[r²SCAN+rVV10] Hg3MgTe4 (I-42m): computed bandgap energy = 0.4 eV
[r²SCAN+U] Tb2CoS2O14Te2 (P-1) (remark: 4f levels left out): computed bandgap energy = 3.7 eV
[r2SCAN] Ge(PO4)F (Pnma): computed bandgap energy = 4.2 eV
[r2SCAN] YCuZrS4 (Imma): computed bandgap energy = 0.1 eV
[r2SCAN] Cu3PSe2S2 (Pmn2_1): computed bandgap energy = 0.8 eV
[r2SCAN] Li10B14O25Cl2 (F23): computed bandgap energy = 7.1 eV
[r2SCAN] Ca3CoC3N3 (P6_3/m): computed bandgap energy = 1.2 eV
[r²SCAN+rVV10] VTl3Se4 (I-43m): computed bandgap energy = 1.8 eV
[r2SCAN] BiYO4 (P2/c): computed bandgap energy = 1.2 eV
[r²SCAN+U] NaV2O5 (Pmmn): computed bandgap energy = 0.9 eV; vs lab value: optical gap = 0.9 eV (single crystal, 300 K, ellipsometry)
[r²SCAN+rVV10] ikunolite (Bi4S3) (R-3m): computed bandgap energy = 0.0 eV
[r2SCAN] anti-CdI2-type dititanium oxide: computed bandgap energy = 0.0 eV
[r2SCAN] Sn2PdSr2O8 (C2/m): computed bandgap energy = 2.4 eV
[r2SCAN] YbAB (YbAl3(BO3)4) (R32): computed bandgap energy = 0.4 eV
[r2SCAN] V2ScAgO7 (C2): computed bandgap energy = 2.1 eV
[r²SCAN+U] NiMgF4 (I4_1md): computed bandgap energy = 5.2 eV
[r²SCAN+rVV10] diindium pentatelluride (In2Te5) (I4/m): computed bandgap energy = 1.2 eV
[r2SCAN] Sr2La2MgTi3O12 (P1): computed bandgap energy = 2.5 eV
[r2SCAN] CdMg3S4 (P-43m): computed bandgap energy = 3.3 eV
[r2SCAN] IrSrTeO6 (P312): computed bandgap energy = 0.4 eV
[r²SCAN+rVV10] InSbTe2 (R3m): computed bandgap energy = 0.0 eV
[r2SCAN] Sm4O4Se3 (Amm2) (remark: 4f levels left out): computed bandgap energy = 1.7 eV; vs lab value: optical gap = 1.9 eV (roughly, at an unstated temperature, by diffuse reflectance)
[r2SCAN] MoPt (Pmma): computed bandgap energy = 0.0 eV
[r2SCAN] Ag2In2SiS6 (Cc): computed bandgap energy = 1.4 eV; vs lab value: optical gap = 2.0 eV (single crystal, 300 K)